DFT results

Compound  Space group  Case  measured  Theory  Remark  Result
MgScAu4Zn2  R-3m  R-3m order with 50% unlike pairs  -  LDA  -  density of states within about 0.4 eV of the Fermi energy 0.373 states/eV per atom
Au4In  Imma, orthorhombic  -  -  TASK  -  calculated band gap 0.0 eV
Sc2TiN3  I4/mmm, tetragonal  -  -  r2SCAN+D3(BJ)  -  density of states within about 0.4 eV of the Fermi energy 0.230 states/eV per atom
Ba3Bi2N7  I4/mmm, tetragonal  -  -  MACE-MPA-0 (machine-learned potential)  -  bulk modulus B_0 70 GPa
Sn2PtS3Se3  P3m1  +0.8% biaxial strain in the (0001) plane  -  MACE-MPA-0+D3(BJ) (machine-learned potential)  -  energy relative to the unstrained structure 1.396 meV/atom; ⟨σ_∥⟩ (tension positive) 1.213 GPa
B2NSb  R3m, rhombohedral  -  -  PBEsol  -  average volume per atom 12 A^3/atom
Y2MnCo3  R-3m, rhombohedral  -  -  LDA  -  magnetic moment 0.4 μB/atom
Zr3Ni4Sb2As2  I-42m, tetragonal  -  -  r2SCAN  -  effective mass of electrons 0.43 mₑ
Hg2Tl4SeO  P2/m, monoclinic  -  -  WC  -  calculated band gap 0.0 eV
Pb4ZnS3Se2  I4mm, tetragonal  -  -  PBEsol  doubtful: the gap is so narrow that the bands may be inverted  orientationally averaged effective hole mass (harmonic average) 0.755 mₑ
teepleite (Na2H4BO4Cl)  -  -  -  DD-r2SCANH  -  calculated smallest direct gap 9.334 eV
BaCu2TiS4  I222, orthorhombic  P = 3 GPa  -  PBEsol  -  average volume per atom 20 A^3/atom
Ca2AuCu4As3  P-4m2, tetragonal  -1.2% equibiaxial strain in (001)  -  r2SCAN  -  density of states within about 0.2 eV of the Fermi energy 0.280 states/eV per atom; ⟨σ_∥⟩ (tension positive) -1.266 GPa
InMnGaF6  P312  -  -  PBEsol  doubtful  average nearest-neighbour interatomic distance 2.029 Å
NaNdSe2  R-3m, rhombohedral  -  -  MS1  -  maximum site-projected spin moment 2.654 Bohr magnetons
BaLuTe2H  P4/mmm, tetragonal  -  -  PET-MAD-S 1.6 (machine-learned potential)  -  modulus of rigidity (Hill average) 28.57 GPa; modulus of elasticity (Hill average) 69.66 GPa; elastic modulus C11 104.5 GPa; elastic modulus C12 23.84 GPa; elastic modulus C13 9.38 GPa; elastic modulus C33 82.84 GPa
HgTcF6  C2/m, monoclinic  applied [001]–[010] shear of +3.38%  -  r2SCAN+D3(BJ)  -  average nearest-neighbour interatomic distance 1.961 Å; minimum first-shell coordination distance d_min of F 1.856 Å; longest F bond length in the first coordination shell 1.948 Å
CaPd4O8  R-3m  -1.5% biaxial strain in the (0001) plane  -  PBEsol  -  energy relative to the unstrained structure 4.379 meV/atom; ⟨σ_∥⟩ (tension positive) -3.417 GPa
LaHO2  P21/m, monoclinic  -  -  MACE-MPA-0 (machine-learned potential)  -  average volume per atom 14 A^3/atom
tetragonal bismuth ferrite  -  -  -  HSE06  -  calculated band gap 2.9 eV
SbTaO4  Cmc21, orthorhombic  -  -  r2SCAN  -  formation energy -2.4 eV atom⁻¹
ordered Sn0.25Ge0.5Si0.25O2  P-4, tetragonal  -  -  MACE-MPA-0 (machine-learned potential)  -  min. optical phonon freq. at Γ (imag. as negative) 29.72 cm-1
Ag5NiSn2  R3m, rhombohedral  -  -  PET-OMat-S (machine-learned potential)  -  bulk modulus B_0 81 GPa
Ni2Pd2In5Bi  P3m1, trigonal  -  -  HSE12s+SOC  -  density of states within about 0.2 eV of the Fermi energy 0.302 states/eV per atom
Mg3TeSe2  Immm  -1% biaxial strain in the (010) plane  -  WC  -  calculated band gap 0.9 eV
FePt2B  Pnma, orthorhombic  -  -  SOGGA  doubtful: it includes the strain energy of another functional's geometry  formation energy -0.2 eV atom⁻¹
V2CrCo9  P4/mmm, tetragonal  -  -  MACE-MPA-0 (machine-learned potential)  without LO-TO splitting  maximum zone-center phonon frequency (no LO-TO splitting) 270 cm-1
Sc3Ti5N8  R-3m, rhombohedral  -1% uniaxial strain parallel to [1-100]  -  r2SCAN  -  average volume per atom 10 A^3/atom
rhombohedral ScCuO2  -  -  optical gap 3.88 eV (3-layer polytype, powder, UV-vis absorption spectra)  GW (G₀W₀@r2SCAN)  -  calculated smallest direct gap 3.423 eV
cobalt phosphorus trisulfide (CoPS3)  C2/m, monoclinic  -  -  rev-vdW-DF2  -  average volume per atom 17 A^3/atom
NpBr4  I41/amd  +0.75% biaxial strain in the (100) plane  -  HSE06  -  maximum site-projected spin moment 3.183 Bohr magnetons
AlBiO3  C2/m, monoclinic  lattice fixed to that of ScBiO3  -  DD-RSH-CAM  -  calculated smallest direct gap 5.646 eV